Computed values

At the PBE level, rhombohedral CdCl6In2Mn (space group R3) (on the lattice of Ag2CdMnCl6) shows a highest spin moment of any atom of 4.246 Bohr magnetons.
According to r²SCAN+D3(BJ), ZnSnO2 (space group Imma) (at 6 GPa) has a computed direct band gap of 1.423 eV.
At the MACE-MPA-0+D3(BJ) (machine-learned potential) level, rutile (titanium dioxide) shows a formation energy of -3.22 eV atom⁻¹. In experiments on TiO2 (P42/mnm), the formation enthalpy is -943.9 kJ/mol (298 K, CODATA review of thermochemical data).
According to LDA, AgTaO3 (space group R-3c) (-0.75% uniaxial strain along [0001]) has a harmonic mean of the directional hole effective masses of 1.827 m₀, a strain energy of 0.362 meV atom⁻¹ and a uniaxial normal stress (compression negative) of -1.303 GPa.
According to PET-OMat-S (machine-learned potential), antifluorite sodium selenide (space group Fm-3m) (-1% biaxial strain in the (110) plane) has an atomic volume of 26.5 Å³ per atom. When unstrained Na2Se (Fm-3m) is measured, the volume is 26.31 Å³/atom (diffraction).
According to HSE06@PBE, orthorhombic AlCNa3Se (space group Ima2) has a computed direct band gap of 1.680 eV.
At the MACE-MPA-0 (machine-learned potential) level, hexagonal AlCu2O4Sc (space group P-6m2) (+3% biaxial strain in the (11-20) plane, other dimensions held) shows a strain energy of 22.77 meV atom⁻¹ and a mean in-plane stress (negative in compression) of 9.652 GPa.
According to PET-OMAD-S (machine-learned potential), monoclinic InN8Sc6Y (space group C2/m) has a Hill shear modulus of 137.6 GPa, a Young's modulus (Voigt–Reuss–Hill average) of 333.2 GPa, a ν (Hill average) of 0.211, an isotropic aggregate VP of 8.518 km s⁻¹, a transverse sound velocity vt of the polycrystalline aggregate of 5.155 km s⁻¹ and a ΘD (elastic) of 746.4 K.
According to PBEsol, monoclinic Fe5Ni (space group C2/m) (+2.4% uniaxial strain along [010], other dimensions held) has a density of electronic states g(E) within roughly 0.2 eV on either side of the Fermi level of 0.983 states/eV per atom, a spin polarisation of the electronic states near the Fermi level of -39.91 %, a highest spin moment of any atom of 2.529 Bohr magnetons and a uniaxial normal stress (compression negative) of 4.874 GPa.
At the PBEsol level, rhombohedral ordered Zn0.5Hg0.5Se0.5Te0.5 (space group R3m) shows an atomic volume of 28.3 Å³ per atom.
According to HSE06@PBE, W2S3Te (space group Pmc21) (-2.4% uniaxial strain along [100]) has a computed direct band gap of 1.647 eV.
According to LDA, orthorhombic Ga2SrZn2 (space group Imm2) (remark: doubtful: it includes the strain energy of another functional's geometry) has a formation energy of -0.34 eV atom⁻¹.
According to PBEsol, InGaSb2 (space group P3m1) has a formation energy of -0.07 eV atom⁻¹.
At the optB88-vdW level, trigonal ordered Si0.5Ge0.5 (space group P3m1) shows an atomic volume of 22.1 Å³ per atom.
According to PBE, TiYO3 (space group P3m1) (at 5 GPa) has a computed band-gap energy of 0.00 eV. Experimentally, TiYO3 (perovskite, Pnma) at ambient pressure has a band gap of 1.0 eV (Mott insulator).
According to PBE, Ni (space group Fm-3m) has a net spin moment of 0.60 μ_B/atom. Measurements on it find a saturation moment per atom of 0.6 μB (fcc).
At the PBEsol level, orthorhombic BIn2N3 (space group Cmc21) shows an atomic volume of 11.3 Å³ per atom.
According to PBE+D3(BJ), orthorhombic ordered W0.25Mo0.75S2 (space group Cmcm) has a formation energy of -0.99 eV atom⁻¹.
According to PBE+D3(BJ), monoclinic ordered In0.75Ga0.25S (space group Pm) (remark: without LO-TO splitting) has a highest Γ-point phonon frequency of 325 cm^-1.
According to PBEsol, zinc-blende GaN (space group F-43m) has an atomic volume of 11.5 Å³ per atom. In experiments on GaN (P63mc), the volume is 11.52 Å³/atom (diffraction).
According to PBE, NbRu (space group P4/mmm) (+2.4% uniaxial strain along [110]) has an atomic volume of 16.0 Å³ per atom. In the lab, unstrained NbRu (P4/mmm) shows a volume of 15.88 Å³/atom (diffraction).
According to PBEsol, monoclinic AlGaInO6Sc (space group Cm) (+1.6% uniaxial strain along [010]) has an atomic volume of 11.9 Å³ per atom.
At the PBEsol level, CoCuAl2 (space group P4/mmm) (remark: doubtful: it includes the strain energy of another functional's geometry) shows a formation energy of -0.43 eV atom⁻¹.
According to MS2, CsCl-type MgRh has a density of electronic states g(E) within roughly 0.2 eV on either side of the Fermi level of 0.482 states/eV per atom and a mean magnitude of the group velocity on the Fermi surface of 7.600 10⁵ m/s.